Simulation summary

HSE06+BSE run on magnesium gallate (MgGa₂O₄) in No. 62, +3.38% shear deformation between [100] and [010] finished: refractive index at 589 nm with excitons = 2.020 [experimental value: unstrained MgGa2O4 (spinel, Fd-3m): refractive index = 2 (single crystal, at 300 nm, ellipsometry)]
DFT-LDA run on iron disilicide (FeSi₂) in No. 225, +3% shear deformation between [110] and [001] finished: density of states within about 0.2 eV of the Fermi level = 0.848 states/eV per atom, mean Fermi velocity = 4.104 10⁵ m/s
HSE06 hybrid DFT run on MnPt₃Ni₁₂ intermetallic in No. 123 finished: computed band gap = 0.00 eV
r2SCAN meta-GGA run on WIr₅Al₄ intermetallic in No. 123 finished: lattice constant a = 2.922 Å, lattice constant c = 16.01 Å, density = 15.21 g/cm³, mean distance to the nearest neighbour = 2.593 Å
DFT-LDA run on manganese iron germanide Mn₂FeGe in No. 123 finished: net moment = 1.41 μB per atom
DFT (PBEsol) run on CoS₂O₇ in No. 2 finished: largest spin moment on one atom = 2.633 μB
DFT (PBEsol) run on KPrS2 in R-3m finished: volume = 26.7 Å³ per atom [experimental value: volume = 27.77 Å³/atom (302 K, diffraction)]
r2SCAN meta-GGA run on Na₅AgAs₂S₈ in No. 6, +0.75% strain applied along the [010] axis finished: volume = 25.8 Å³ per atom
HSE06 hybrid DFT run on Hf₄Fe₃Co intermetallic in No. 123 (remark: doubtful: the cell isn't fully relaxed) finished: volume = 15.9 Å³ per atom
EAM (force field) run on Cu₄Ag₅ intermetallic in No. 139 (remark: without LO-TO splitting) finished: top optical phonon = 186 cm⁻¹
MS2 run on WCrNi intermetallic in No. 74 finished: density of states within about 0.2 eV of the Fermi level = 1.100 states/eV per atom
BLYP run on AgIn6Bi in P4/mmm finished: density of states within about 0.2 eV of the Fermi level = 0.443 states/eV per atom